LaMnF5 (C2/c) / r²SCAN (remark: not the ground state) / theoretical largest gap near EF 3.095 eV / theoretical highest occupied to lowest unoccupied eigenvalue gap 3.095 eV
Ti2PtNiGe2 (P-4m2) / r²SCAN / theoretical largest gap near EF 0.438 eV / theoretical highest occupied to lowest unoccupied eigenvalue gap 0.438 eV
Ca6S5 (C2/m, No. 12), N-on-S substitution (site 3 of 3), 1 out of 15 / GGA-PBEsol / theoretical largest gap near EF 0.967 eV / theoretical highest occupied to lowest unoccupied eigenvalue gap 0.000 eV
CsFeI4 (P2_1/c, No. 14), S-on-I substitution (site 4 of 4), 1 out of 16 / DD-RSH-CAM (remark: not the ground state) / theoretical largest gap near EF 2.838 eV / theoretical highest occupied to lowest unoccupied eigenvalue gap 2.838 eV / total spin moment per cell 19 Bohr magnetons / largest on-site spin moment 4.285 Bohr magnetons
wurtzite-stannite CdCu2S4Si, Ge-on-Si substitution, 1 out of 4 / HSE / theoretical largest gap near EF 2.155 eV / theoretical highest occupied to lowest unoccupied eigenvalue gap 2.155 eV; vs experiment: undoped CdCu2S4Si (orthorhombic, Pmn21): band gap = 2.45 eV
double perovskite AlNbO6Sr2 / HSE (remark: doubtful: differences from other cells or methods may come from unequal k-meshes, smearings or other settings) / theoretical largest gap near EF 4.583 eV
O4Sn2Ti (P4_2/mbc, No. 135), Mg-on-Sn substitution, 1 out of 8 / GGA-PBEsol / theoretical largest gap near EF 0.896 eV / theoretical highest occupied to lowest unoccupied eigenvalue gap 0.896 eV; vs experiment: O4Sn2Ti (P42/mbc): optical gap = 1.5 eV (roughly, the onset of the photovoltage, at an unstated temperature, by surface photovoltage spectroscopy, on a powder)
ordered In0.75Al0.25As0.75Sb0.25 (Pm, No. 6) / evGW@r2SCAN / theoretical largest gap near EF 0.495 eV / theoretical highest occupied to lowest unoccupied eigenvalue gap 0.495 eV
NO3Sc3 (P2_1/m, No. 11), C-on-N substitution, 1 out of 4 / LC-ωPBE / theoretical largest gap near EF 6.600 eV / theoretical highest occupied to lowest unoccupied eigenvalue gap 6.600 eV / total spin moment per cell 1 Bohr magnetons / largest on-site spin moment 0.548 Bohr magnetons
ordered Ga0.75Al0.25N (R3m, No. 160), neutral Al-on-Ga antisite defect (site 2 of 3), 32 atoms per supercell / revTPSS / theoretical largest gap near EF 2.179 eV / theoretical highest occupied to lowest unoccupied eigenvalue gap 2.179 eV; vs experiment: Ga0.75Al0.25N (alloy): optical gap = 4.2 eV (film, nanostructure, 10 K, approximate absorption edge, waveguide layer in GaN quantum dot heterostructure, photoluminescence excitation)
ordered CuGa0.5Al0.5O2 (P-3m1, No. 164), Mg-on-Cu substitution, 12.5% Mg-doped / r²SCAN / theoretical largest gap near EF 1.238 eV / theoretical highest occupied to lowest unoccupied eigenvalue gap 0.000 eV; vs experiment: undoped CuGa0.5Al0.5O2 (alloy, R-3m): band gap = 2.84 eV (optical absorption)
O4SiZn2 phase II / RS-DDH / theoretical largest gap near EF 5.745 eV / theoretical highest occupied to lowest unoccupied eigenvalue gap 5.745 eV; vs experiment: O4SiZn2 (willemite, R-3): band gap = 5.4 eV
AlBGa2P4 (P3m1, No. 156) / r²SCAN / theoretical largest gap near EF 0.938 eV / theoretical highest occupied to lowest unoccupied eigenvalue gap 0.938 eV
Cl5CuLi4 (R3m, No. 160), Mg-on-Li substitution (site 3 of 4), 1 out of 16 / HSE / theoretical largest gap near EF 2.786 eV / theoretical highest occupied to lowest unoccupied eigenvalue gap 0.000 eV
InO3Sc (R3, No. 146), Sn-on-In substitution (site 1 of 2), 1 out of 8 / SCAN+rVV10 / theoretical largest gap near EF 3.193 eV / theoretical highest occupied to lowest unoccupied eigenvalue gap 0.000 eV
Cs4Fe2O5 (C2/c, No. 15) / HSEsol (remark: not the ground state) / theoretical largest gap near EF 2.793 eV / theoretical highest occupied to lowest unoccupied eigenvalue gap 2.793 eV / largest on-site spin moment 3.849 Bohr magnetons